DFT results

At the r2SCAN meta-GGA level, a (32̄1̄2) slab of CrSi₁₅N₃₂ (#148) (remark: may be polar) shows a surface energy of 2.99 J/m².
At the r2SCAN meta-GGA level, HfAu2 (Immm) (remark: the magnetic order is undecided) shows a magnetic moment of 0.06 μB per atom.
At the r2SCAN meta-GGA level, PdBi₃ (#204) shows a volume of 30.2 Å³ per atom.
At the DFT (PBEsol) level, IrGa₄Al (#140) (compare: elements) shows a band gap in PBEsol of 0.00 eV.
At the r²SCAN, against HSE06's band edges level, the point defect Naᵢ in orthorhombic PbZrO₃ shows a defect's donor level, below the conduction-band bottom of 0.25 eV, a defect's acceptor level, above the valence-band top of 3.61 eV and a defect's deepest level, from the nearer band edge of 0.25 eV.
According to HSE06 hybrid DFT, SrCa₇Ge₁₆O₄₀ (#5) has a formation energy of -2.14 eV per atom.
According to r²SCAN+rVV10, a (0001) slab of Ti₃AlC₂ MAX phase has a surface energy of 2.31 J/m².
At the r2SCAN meta-GGA level, a (103) slab of Y₃AsS₂ (#71) shows an adsorption energy of whole H2O in r2SCAN of -0.78 eV.
According to r2SCAN meta-GGA, a (202̄1) slab of hexagonal close-packed Tc has a surface energy of 2.94 J/m².
According to r2SCAN meta-GGA, Sc2CoIn (P4/mmm) has a shear modulus of 53 GPa and a Young's modulus of 131 GPa.
According to DFT (PBEsol), Mo₃Re₂C (#213) (compare: mixture) has a volume in PBEsol of 13.48 Å³ per atom and a formation energy in PBEsol of -0.023 eV per atom.
At the r2SCAN meta-GGA level, Hf₇MoO₁₆ (#1) shows a volume of 11.0 Å³ per atom.
According to r²SCAN+rVV10, the (100) surface of TiTc2Sb (Fm-3m) has a surface energy of 2.61 J/m².
According to HSE06+D3, AgZnGaSe₃ (#122) has a calculated band gap of 1.66 eV.
At the r2SCAN meta-GGA level, Hf₂NiAl₃ (#194) shows a density of 8.54 g/cm³, an energy above competing phases of 18 meV/atom, a cohesive energy of 5.27 eV/atom and a states at Fermi level of 0.67 per eV per atom.
At the r²SCAN+rVV10 level, Cd4Se3S (Pmm2) shows a formation energy of -0.74 eV per atom.
According to HSE06 hybrid DFT, Cs₃GeSe₃ (#12) has a calculated band gap of 2.52 eV.
According to r2SCAN meta-GGA, ordered Mg₀.₂Zn₀.₈Se (#156) has a bulk modulus of 61 GPa.
At the r2SCAN meta-GGA level, Cu4CdP10 (R3m) shows a magnetic moment of 0.00 μB per atom.
At the r2SCAN meta-GGA level, CaAgSb (Pnma) shows a magnetic moment of 0.00 μB per atom.
According to r²SCAN+rVV10, the point defect Cᵢ in ordered ZnTe₀.₇₅Se₀.₂₅ (#215) has a binding energy of one added C atom of -4.93 eV, a volume that one added C atom takes up of 15.8 Å³ and a change of the cell's net moment with one C atom added of 2 μB.
According to r2SCAN meta-GGA, Ba₇Mo₄O₁₉ (#12) has a formation energy of -2.81 eV per atom.
At the r2SCAN meta-GGA level, a (010) slab of GdPtZn₂ (#63) shows a work function of 2.91 eV.
At the r2SCAN meta-GGA level, Mg4GaAl3Cr4S16 (P2/m) shows a shear modulus of 38 GPa and a Young's modulus of 99 GPa.
According to B3LYP, Al₂₆BP₂₇ (#216) has a formation energy of -0.91 eV per atom.
At the r²SCAN+rVV10 level, VI₂Br (#12) shows a density of 4.84 g/cm³, an energy above competing phases of 9 meV/atom and a cohesive energy of 3.18 eV/atom.
According to r²SCAN+rVV10, Sc2NiIn2Sn4 (Cmmm) has a formation energy of -0.41 eV per atom.
At the HSE06 hybrid DFT level, Ca₂CrTaO₆ (#14) shows a largest atomic moment of 2.43 μB, a magnetisation of 0.00 T and a lead of parallel spins over the best other order of -8 meV per magnetic atom.
At the r²SCAN+rVV10 level, Zn₂SnS₄ (#121) shows a magnetic moment of 0.00 μB per atom.
According to r2SCAN meta-GGA, the (111) surface of Sc2Ni2In (P4/mbm) (no spin) has a surface energy of 1.48 J/m².
At the HSE06 hybrid DFT level, Ca5Ga2As6 (Pbam) shows a volume of 24.0 Å³ per atom. In the lab, it shows a volume of 23.90 Å³/atom (diffraction).
According to r²SCAN+rVV10, Ti₃Sn₂O₁₀ (#136) has a density of 5.44 g/cm³, an energy above competing phases of 34 meV/atom and a cohesive energy of 6.12 eV/atom.